Computed values

* BaFeLaO6Sn (Pc, No. 7), ferromagnetic (001) planes stacked antiferromagnetically: hybrid DFT (HSE06) calculated lowest direct band-gap energy E_dir 3.389 eV, maximum site-projected spin moment 4.203 Bohr magnetons
* MgSe6Zn5 (P3m1, No. 156), using the MgZn5S6 cell parameters: GLLB-SC directionally averaged hole effective mass (harmonic mean) 0.386 m0
* RhTa (P4/nmm, No. 129): SCAN+rVV10 E_f -0.45 eV/atom
* AgMnZnAsTe4 (I-4): hybrid DFT (HSE06) magnetic moment per atom 0.62 μB per atom
* Ge3SrZn4 (P4/mmm, No. 123): DFT (r2SCAN) D(E) averaged from about 0.2 eV below to about 0.2 eV above EF 0.206 states/eV per atom, GH 30.50 GPa, Young's modulus E in the Hill approximation 79.53 GPa, elastic modulus C11 96.27 GPa, elastic modulus C12 50.57 GPa, elastic modulus C13 53.07 GPa
* kesterite CZTSe, uniaxial strain ∥ [100]: -1%: DFT (r2SCAN) c-axis length 11.43 angstrom, ρ_calc 5.644 g cm⁻³, mean distance to the closest neighbouring atom 2.439 angstrom, shortest center-to-vertex distance in the Zn coordination polyhedron 2.461 angstrom, distance from Zn to its farthest first-shell neighbor 2.462 angstrom, mean transverse normal strain 0.385 %; vs lab value: unstrained Cu2ZnSnSe4 (I-4): density 5.67 g/cm³; unstrained Cu2ZnSnSe4 (I-4): a = 5.694, c = 11.353 Å (300 K, powder XRD)
* AsCd2Cu2P (P-6m2, No. 187), using the Ca2Cu2PAs cell parameters: rSCAN D(E) averaged from about 0.2 eV below to about 0.2 eV above EF 0.295 states/eV per atom
* Li4OPb2S5 (Cm, No. 8), using the Li4Ge2S5O cell parameters: DFT (r2SCAN) CBM effective mass 0.35 m0
* BaIO6Rh (P312, No. 149): DFT (r2SCAN) c-axis length 5.793 angstrom, ρ_calc 5.595 g cm⁻³
* BaCaMnO4 (I4mm, No. 107), uniaxial strain ∥ [001]: +0.5%: hybrid DFT (HSE06) maximum site-projected spin moment 2.704 Bohr magnetons
* CuRu8 (I4/mmm, No. 139): DFT (r2SCAN) ρ_calc 12.01 g cm⁻³, mean distance to the closest neighbouring atom 2.622 angstrom, cell parameter a 8.013 angstrom, c-axis length 3.755 angstrom, mean bond length between the Ru site and its 12 nearest neighbours 2.663 angstrom
* MgSc2Se2Te2 (C2, No. 5): hybrid DFT (HSE06) average volume per atom 33.6 Å³/atom
* C2Ge5Si6Sn (R3m, No. 160), at a pressure of 3 GPa: GFN1-xTB (tight binding) D(E) averaged from about 0.4 eV below to about 0.4 eV above EF 0.113 states/eV per atom
* BiBr2I (C2/m, No. 12): vdW-DF CBM effective mass 0.75 m0
* Cd2Zn5Se7 (R3m): DFT (r2SCAN) ρ_calc 5.369 g cm⁻³, mean distance to the closest neighbouring atom 2.475 angstrom, cell parameter a 4.088 angstrom, c-axis length 70.81 angstrom, mean bond length between the Se site and its 4 nearest neighbours 2.515 angstrom
* Nb2SSe9Sn3 (P3m1, No. 156), (0001)-plane biaxial strain: +4.5%: rev-vdW-DF2 average volume per atom 25.3 Å³/atom